Computed values

PET-OMat-S (machine-learned potential) run on cubic BaSnO3 (Pm-3m), -0.75% uniaxial strain along [110] finished: volume = 15 Å³/atom; vs experiment: unstrained BaSnO3 (Pm-3m): volume = 13.87 Å³/atom (diffraction)
PBE+U run on pyrochlore Mn2Tm2O7 finished: lattice constant a = 9.938 Å; vs experiment: a = 9.847 Å (powder, X-ray diffraction)
GGA-PBEsol run on In2GeSiO7 (Cm, no. 8), -2% uniaxial strain along [010] finished: longest distance from Si to its first shell of neighbours = 1.653 Å, mean transverse strain = 0.701 %
PET-OMat-S (machine-learned potential) run on In8Ag3Ni (C2, no. 5) finished: shear modulus (Hill average) = 8.49 GPa, Young's modulus (Hill average) = 24.18 GPa
HSE06@PBE run on Ga3Al5N8 (Cm), -1.5% biaxial strain in the (001) plane finished: calculated band gap = 4.7 eV
vdW-DF-cx run on AlB7N6P2 (Cm) finished: calculated smallest direct gap = 0.892 eV
GGA-PBE run on Cu2MnHfS4 (I-42m) (remark: not the ground state; doubtful) finished: hole mass (harmonic mean over directions) = 0.807 m_e
GGA-PBE run on NbTaP2 (P-6m2, no. 187) (remark: without LO-TO splitting) finished: top optical phonon = 393 cm-1
r²SCAN run on Ti3ZrO8 (P2, no. 3), -0.8% uniaxial strain along [001] finished: calculated smallest direct gap = 3.214 eV
GGA-PBEsol run on Zn3SeTe2 (P3m1, no. 156), +2% biaxial strain in the (0001) plane finished: hole mass (harmonic mean over directions) = 0.222 m_e, energy relative to the unstrained cell = 6.524 meV/atom, mean in-plane stress, positive in tension = 2.060 GPa
PET-OMat-S+D3(BJ) (machine-learned potential) run on t-tellurium, at 4.5 GPa (remark: without LO-TO splitting) finished: top optical phonon = 147 cm-1; vs experiment: Te (P3221) at ambient pressure: highest zone-centre phonon = 142 cm⁻¹ (Raman)
GGA-PBE run on Ga2Al2As3Bi (Pm, no. 6), +0.5% uniaxial strain along [100] finished: volume = 26 Å³/atom